First-principles data

1. Ru6ZnSi (P4/mmm): rMS-RPBEl electronic density of states near the Fermi level (within about 0.2 eV) 1.029 states/eV per atom
2. TiRhZn (P4mm): DFT-LDA electronic density of states near the Fermi level (within about 0.2 eV) 0.595 states/eV per atom
3. Ti2GaGe3 (Amm2): r2SCAN+SOC electronic density of states near the Fermi level (within about 0.2 eV) 0.305 states/eV per atom
4. CsKIn2Pb2 (P4mm): HISS (remark: doubtful) electronic density of states near the Fermi level (within about 0.2 eV) 0.102 states/eV per atom
5. MoIr4Al5 (P4/mmm): OFR2 electronic density of states near the Fermi level (within about 0.2 eV) 0.436 states/eV per atom
6. IrAl5 (Pmmm): DFT-LDA electronic density of states near the Fermi level (within about 0.2 eV) 0.374 states/eV per atom
7. Y2ZrRh3 (P-3m1): DFT-LDA electronic density of states near the Fermi level (within about 0.2 eV) 0.658 states/eV per atom
8. HfRh2Ni (P4/mmm): LDA+SOC electronic density of states near the Fermi level (within about 0.2 eV) 1.047 states/eV per atom
9. ZrAu (P4/nmm): r2SCAN+rVV10 electronic density of states near the Fermi level (within about 0.2 eV) 0.508 states/eV per atom, ⟨vF⟩ 5.149 10⁵ m/s
10. AgTaTe3 (Cmcm): BLYP electronic density of states near the Fermi level (within about 0.2 eV) 0.163 states/eV per atom
11. In4Se3 (R-3m): DFT (r2SCAN) electronic density of states near the Fermi level (within about 0.2 eV) 0.395 states/eV per atom
12. V7Ge (Pm-3): hybrid DFT (HSE06) electronic density of states near the Fermi level (within about 0.2 eV) 0.565 states/eV per atom
13. Cu2HfP2 (P-3m1), at 4 GPa: r2SCAN+rVV10 electronic density of states near the Fermi level (within about 0.2 eV) 0.105 states/eV per atom
14. TaIr2Cu (I4/mmm), -0.8% biaxial strain in the (001) plane: OFR2 electronic density of states near the Fermi level (within about 0.2 eV) 0.538 states/eV per atom, ⟨vF⟩ 5.375 10⁵ m/s, strain energy 1.464 meV/atom, ⟨σ∥⟩ (tension positive) -1.951 GPa
15. L10 NiFe, +1.5% biaxial strain in the (110) plane: hybrid DFT (HSE06) (remark: doubtful: it relaxed to a cell whose proportions differ from the given one's by over 8%) electronic density of states near the Fermi level (within about 0.2 eV) 0.277 states/eV per atom, spin polarization around the Fermi energy -24.01 %, maximum local spin moment 3.435 Bohr magnetons, strain energy 4.057 meV/atom, ⟨σ∥⟩ (tension positive) 3.453 GPa; vs experiment: unstrained NiFe (alloy, Fm-3m): ordered moment = 2.6 μB (for Fe, neutron diffuse scattering)
16. Sr2SnPbSi (Pm), on the lattice of Sr2SnSiGe: BEEF-vdW electronic density of states near the Fermi level (within about 0.2 eV) 0.341 states/eV per atom
17. Ag2Ga2S3Se (R3m), on the lattice of In2Ga2S3Se: rVV10 electronic density of states near the Fermi level (within about 0.2 eV) 0.432 states/eV per atom
18. IrPd3 (I4/mmm): SOGGA electronic density of states near the Fermi level (within about 0.2 eV) 1.611 states/eV per atom, ⟨vF⟩ 2.746 10⁵ m/s, Drude plasma energy ħω_p averaged over directions 5.549 eV, in-plane Drude plasma frequency 6.157 eV, Drude plasma energy ħω_p along the c axis 4.069 eV, direction-averaged resistivity scaling figure of merit (ρ0λ) 6.118 10⁻¹⁶ Ω m²
19. Ta3In (P4/mmm): rev-vdW-DF2 electronic density of states near the Fermi level (within about 0.2 eV) 0.556 states/eV per atom, ⟨vF⟩ 3.649 10⁵ m/s, isotropic shear modulus μ (Hill approximation) 76.10 GPa, E_VRH 196.8 GPa, c11 239.3 GPa, c12 140.1 GPa
20. Au3BiSe4 (C2/m): hybrid DFT (HSE06) electronic density of states near the Fermi level (within about 0.2 eV) 0.109 states/eV per atom
21. Pb2Si5C (Cmm2): TASK electronic density of states near the Fermi level (within about 0.2 eV) 0.243 states/eV per atom
22. MnPd5 (P-62m): HSEsol (remark: not the ground state) electronic density of states near the Fermi level (within about 0.2 eV) 0.515 states/eV per atom, spin polarization around the Fermi energy -59.19 %, maximum local spin moment 4.452 Bohr magnetons
23. RuSi (P21/c), on the lattice of CoSi: DFT (PBEsol) electronic density of states near the Fermi level (within about 0.2 eV) 0.410 states/eV per atom
24. WC-type HfS (P-6m2): mBEEF electronic density of states near the Fermi level (within about 0.2 eV) 0.063 states/eV per atom
25. FrAgF5 (C2/m), -1% biaxial strain in the (010) plane: HISS electronic density of states near the Fermi level (within about 0.2 eV) 0.058 states/eV per atom
26. NbRhCu4 (F-43m), at 3 GPa: DFT (PBEsol) electronic density of states near the Fermi level (within about 0.2 eV) 0.327 states/eV per atom
27. bct In, +3% biaxial strain in the (100) plane, other dimensions held: DFT (PBEsol) electronic density of states near the Fermi level (within about 0.2 eV) 0.440 states/eV per atom, ⟨vF⟩ 15.13 10⁵ m/s, Drude plasma energy ħω_p averaged over directions 10.10 eV, direction-averaged resistivity scaling figure of merit (ρ0λ) 7.524 10⁻¹⁶ Ω m², ⟨σ∥⟩ (tension positive) 2.551 GPa; vs experiment: unstrained In (I4/mmm): plasma energy = 10.9 eV (unrestricted Drude plus two-Lorentz fit)
28. Si4GeSn3 (Cm), -1% uniaxial strain along [100]: v2-sregTM electronic density of states near the Fermi level (within about 0.2 eV) 0.023 states/eV per atom
29. Zr2TaSe4Te2 (C2/m): HSE06+D3(BJ) (remark: doubtful) electronic density of states near the Fermi level (within about 0.2 eV) 0.266 states/eV per atom
30. Mg2ZrN2 (P-3m1), -3% uniaxial strain along [0001], other dimensions held: DFT (PBEsol) electronic density of states near the Fermi level (within about 0.2 eV) 0.247 states/eV per atom, strain energy 8.486 meV/atom, tension-positive uniaxial stress -6.897 GPa
31. IrNi2InB (P4/mmm): optB86b-vdW electronic density of states near the Fermi level (within about 0.2 eV) 0.527 states/eV per atom
32. Ag2LaPtGa (I4mm): rVV10 electronic density of states near the Fermi level (within about 0.2 eV) 0.396 states/eV per atom